DFT results

In the lab, In0.5Ga0.5N (alloy, wurtzite, P63mc) shows a band gap of 1.75 eV (film, 295 K, optical absorption).
Task: estimate the HSE06@PBE result for GaInN₂ (space group R3̄m, rhombohedral) (ε_biax = -3.6% in the (0001) plane, all other strains zero).
Answer: computed Eg 2.05 eV

Q: What does PBEsol give for InCu₃O₂ (space group R3̄m, rhombohedral) (+0.8% (0001) biaxial strain)?
A: The out-of-plane strain ε⊥ for the (0001) orientation is -0.953 %.

Q: What does PBEsol give for ZrTa₃C₄ (space group R3̄m, rhombohedral)?
A: The DOS near EF (about ±0.2 eV) is 0.282 states/eV per atom.

Task: estimate the RPBE result for InGaZnO₄ (space group R3m, rhombohedral) (-1.6% (0001) biaxial strain).
Answer: direction-averaged hole mass mh (harmonic mean) 1.147 m0